SevenNet-l3i5 (machine-learned potential) gives strontium rhodium nickel silicide (Sr2RhNiSi2) (P-4m2) an elastic constant C44 of 10.38 GPa, a Poisson's ratio (Hill average) of 0.236, a longitudinal speed of sound in a polycrystal of 3.269 km/s, a transverse speed of sound in a polycrystal of 1.922 km/s and an elastic Debye temperature of 217.9 K.
MACE-MPA-0 (machine-learned potential) predicts that Fe2CrCSn (P4/mmm) has a shear modulus (Hill average) of 86.25 GPa, a Young's modulus (Hill average) of 218.6 GPa, an elastic constant C11 of 320.8 GPa, an elastic constant C12 of 115.2 GPa, an elastic constant C13 of 71.87 GPa and an elastic constant C33 of 265.0 GPa.
r2SCAN0 predicts that chromium(III) phosphate (CrPO4) (Cmcm) (pressurized to 15 GPa) has a net moment of 0.50 μB per atom.
DFT (PBEsol) predicts that Nb3Fe intermetallic (P4/mmm) has a volume of 15.5 Å³ per atom.
r2SCAN meta-GGA gives Rb2TlTb3S6 (C2/m) (at 0.5 GPa) a net moment of 1.50 μB per atom.
HSE06 hybrid DFT predicts that Mo2WPd3AlGe2 (Pm) (lattice parameters set to Mo2WCo3AlGe2 values) has a density of states within about 0.2 eV of the Fermi level of 0.409 states/eV per atom.
DFT (PBEsol) predicts that Pb6S2SeTe3 (C2/m) (-0.75% equibiaxial strain in (001)) has a volume of 29.6 Å³ per atom.
rev-vdW-DF2 gives bismuth(III) telluride (Bi2Te3) (P-3m1) (-2% equibiaxial strain in (0001)) a volume of 35.0 Å³ per atom. In the lab, unstrained Bi2Te3 (R-3m) shows a volume of 33.87 Å³/atom (diffraction).
HSE06 hybrid DFT predicts that Be2Zn5Se2Te5 (R3m) has a calculated smallest direct gap of 1.957 eV.
r2SCAN meta-GGA predicts that lithium hexafluorotantalate (LiTaF6) (P42/mcm) has an elastic constant C13 of 18.99 GPa, an elastic constant C33 of 59.53 GPa, an elastic constant C44 of 9.89 GPa, a Poisson's ratio (Hill average) of 0.346, a longitudinal speed of sound in a polycrystal of 3.227 km/s and a transverse speed of sound in a polycrystal of 1.567 km/s.
DFT-LDA predicts that TiMo3SSe7 (Cm) (at 4 GPa) has a calculated band gap of 0.00 eV.
DFT (PBEsol) predicts that TaRu4Au intermetallic (F-43m) has a Poisson's ratio (Hill average) of 0.374, a longitudinal speed of sound in a polycrystal of 5.100 km/s, a transverse speed of sound in a polycrystal of 2.285 km/s and an elastic Debye temperature of 310.7 K.
r2SCAN meta-GGA gives TiV2CrN4 (Cmmm) (remark: doubtful) a volume of 9.2 Å³ per atom.
HSE06 hybrid DFT predicts that RbAu2PSe4 (I222) has an energy of formation of -0.44 eV per atom.
SevenNet-l3i5 (machine-learned potential) gives Hf2MnS4 (C2/m) a bulk modulus of 83 GPa.
vdW-DF predicts that iron cobalt germanide (FeCo2Ge) (P4/mmm) has a net moment of 1.30 μB per atom. In experiments on FeCo2Ge (Fm-3m), the saturation moment per atom is 1.427 μB (polycrystal, 1.8 K, VSM).